crystal, symmetry, case, experiment, functional, remark, result
gallium aluminum arsenide Ga3Al5As8, "Pmm2, No. 25", "Hg replacing Ga (HgGa) (site 1 of 2), 1 in 6", -, PBEsol, -, calculated widest gap near the Fermi level 0.841 eV; calculated gap between filled and empty levels 0.000 eV
Ba7Sb4O, "C2/m, No. 12", "neutral Ba-site vacancy (VBa) (site 4 of 4), 36-atom cell", -, LDA, -, calculated widest gap near the Fermi level 1.064 eV; calculated gap between filled and empty levels 0.000 eV
wurtzite-derived Mg2PN3, -, "Fe replacing P (FeP), 1 in 6", "undoped Mg2PN3 (Cmc21): band gap 5.0 eV (powder, diffuse reflectance)", DSH, "doubtful: the run may have ended in a false, metastable or unconverged electronic or spin state", calculated widest gap near the Fermi level 2.483 eV; calculated gap between filled and empty levels 2.483 eV; net spin moment of the cell 1 μB; largest spin moment on one atom 2.191 μB
potassium copper niobium selenide KCu2NbSe4, "Pm, No. 6", -, -, HSE06+SOC, -, calculated widest gap near the Fermi level 2.498 eV; calculated gap between filled and empty levels 2.498 eV